Computed values

When a film with its surfaces parallel to the (0001) planes of Ru (about 11 Å thick, with iridium in place of the outermost ruthenium) is calculated with optB88-vdW, the density of states within about 0.2 eV of the Fermi level is 1.095 states/eV per atom.
When a film with its surfaces parallel to the (11-20) planes of SeV (thickness ≈ 7 Å) is calculated with DFT (r2SCAN) (remark: not the ground state; doubtful), the work function is 4.38 eV.
We ran PW91 on the (010) face of AsPTa2 (No. 44) (3.4-Å-thick slab) (remark: doubtful: the gap is so narrow that the bands may be crossed or inverted) and found that its computed smallest direct gap is 0.081 eV.
When MgO2Zn (No. 65) is calculated with PBE+D3(BJ), the computed band gap is 2.05 eV. Experimentally, MgO2Zn (alloy, P63mc) has a band gap of 4.5 eV (film).